Simulation summary

With r²SCAN, we obtain for C1 N4 Nb3 Ti2 [No. 187] (remark: without LO-TO splitting) a maximum zone-center phonon frequency (no LO-TO splitting) of 650 cm^-1.
As measured, unstrained S (Fddd) has a highest zone-centre phonon of 477 cm⁻¹ (the highest of the modes with A_g symmetry, below 20 K, by vibrational spectroscopy). With r2SCAN+D3(BJ), we obtain for S [No. 154] (+1.2% shear strain between [1-100] and [11-20]) (remark: without LO-TO splitting) a maximum zone-center phonon frequency (no LO-TO splitting) of 507 cm^-1.
With HSE, we obtain for Co1 Ge1 V1 [No. 194] (-2.4% biaxial strain in the (0001) plane, other dimensions held) (remark: without LO-TO splitting) a maximum zone-center phonon frequency (no LO-TO splitting) of 346 cm^-1.
With GGA-PBEsol, we obtain for ordered Hg0.5Zn0.5Se0.75Te0.25 [No. 8] (+2.4% biaxial strain in the (001) plane, other dimensions held) (remark: without LO-TO splitting) a maximum zone-center phonon frequency (no LO-TO splitting) of 193 cm^-1.
Calculations on NbPt3 [Pm-3m] with r²SCAN (remark: without LO-TO splitting) yield a maximum zone-center phonon frequency (no LO-TO splitting) of 164 cm^-1.
With r²SCAN, we obtain for Ca1 N6 [No. 70] (remark: without LO-TO splitting) a maximum zone-center phonon frequency (no LO-TO splitting) of 2190 cm^-1.
With r²SCAN, we obtain for N2 Zr3 [No. 166] (remark: without LO-TO splitting) a maximum zone-center phonon frequency (no LO-TO splitting) of 481 cm^-1.
Calculations on ordered HgS0.25Te0.75 [No. 160] (on the lattice of Cd4STe3) with PET-OMAD-S (machine-learned potential) (remark: without LO-TO splitting) yield a maximum zone-center phonon frequency (no LO-TO splitting) of 245 cm^-1.
With PET-MAD-S 1.6 (machine-learned potential), we obtain for Ag8 F6 S1 [No. 148] (remark: without LO-TO splitting) a maximum zone-center phonon frequency (no LO-TO splitting) of 346 cm^-1.
With MACE-MPA-0 (machine-learned potential), we obtain for Nb1 Pd3 Zn2 [No. 123] (remark: without LO-TO splitting) a maximum zone-center phonon frequency (no LO-TO splitting) of 189 cm^-1.
Calculations on ordered GaP0.8Sb0.2 [No. 160] with r²SCAN (remark: without LO-TO splitting) yield a maximum zone-center phonon frequency (no LO-TO splitting) of 379 cm^-1.
With rev-vdW-DF2, we obtain for As2 S1 Te2 [No. 166] (at 2 GPa) (remark: without LO-TO splitting) a maximum zone-center phonon frequency (no LO-TO splitting) of 226 cm^-1.